Calculated properties

Crystal & Symmetry & Case & Theory & Remark & Volume [Å³ per atom] & expt. \\
\hline
cuprostibite (Cu₂Sb) & - & - & PET-OMAD-S (machine-learned potential) & - & 15.8 & volume = 16.28 Å³/atom (diffraction) \\
GaAlAs2 & P3m1 & - & PET-OMAD-S (machine-learned potential) & - & 22.8 & - \\
hexagonal Tl & P6₃/mmc & - & r2SCAN & - & 30.1 & volume = 28.57 Å³/atom (297 K, diffraction) \\
hcp Zn & P6₃/mmc & - & PBE & - & 15.3 & volume = 15.21 Å³/atom (diffraction) \\
trigonal Zr₂TiN₃ & P3̄m1 & - & PBEsol & - & 11.0 & - \\
orthorhombic Al₃N₂P & Imm2 & - & PBEsol & - & 13.1 & - \\
cubic NaAg₂ & Fd3̄m & - & r2SCAN & - & 20.7 & volume = 20.72 Å³/atom (diffraction) \\
cubic ScN & - & - & PET-OMAD-S (machine-learned potential) & - & 11.1 & volume = 10.94 Å³/atom (diffraction) \\
α-LiAlO₂ & - & -1.5% uniaxial strain parallel to [0001] & rigid-ion Morse (force field) & - & 7.9 & unstrained LiAlO2 (P41212): volume = 10.43 Å³/atom (345 K, diffraction) \\
B2 ScAg & Pm-3m & +2% uniaxial strain along [001] & PBE & - & 20.4 & unstrained ScAg (Pm-3m): volume = 19.86 Å³/atom (diffraction) \\
trigonal TiNb₂C₃ & P3̄m1 & - & r2SCAN & - & 10.9 & - \\
ZrO2 & P42/nmc & at 2.5 GPa & PET-MAD-S 1.6 (machine-learned potential) & - & 11.2 & ZrO2 (P42/nmc) at ambient pressure: volume = 11.16 Å³/atom (diffraction) \\
trigonal In₃N₂P & P3m1 & - & PET-OMAD-S (machine-learned potential) & - & 18.4 & - \\
tetragonal GaBAs₂ & P4̄m2 & biaxially strained by -1.2% in the (001) plane & LDA & - & 17.2 & - \\
CuAu-type InGaP₂ & - & biaxially strained by +1% in the (001) plane & PBEsol & - & 22.9 & - \\
cubic Pd & Fm3̄m & - & PBEsol & - & 14.5 & volume = 14.71 Å³/atom (diffraction) \\
hexagonal ZnTe & P6₃mc & at 6 GPa & r2SCAN & - & 25.7 & ZnTe (P63mc) at ambient pressure: volume = 27.59 Å³/atom (diffraction) \\
rutile SnO₂ & - & - & MACE-MPA-0+D3(BJ) (machine-learned potential) & - & 12.3 & volume = 11.92 Å³/atom (diffraction) \\
tetragonal HfSnS₄ & I4̄ & - & LDA & doubtful: it relaxed to a cell whose proportions differ from the given one's by over 8% & 25.4 & - \\
La4As3P & Pm-3m & - & PET-OMAD-S (machine-learned potential) & - & 28.5 & - \\
trigonal InAl₂N₃ & P3m1 & - & PBEsol & - & 12.1 & - \\
monoclinic AlBN₂ & Cm & - & LDA & - & 7.9 & - \\
Ag & Fm-3m & at 1.5 GPa & PET-OMAD-S (machine-learned potential) & - & 16.4 & Ag (Fm-3m) at ambient pressure: volume = 17.05 Å³/atom (293 K, diffraction) \\
Mo2AsN & P-6m2 & - & PBEsol+SOC & - & 12.6 & - \\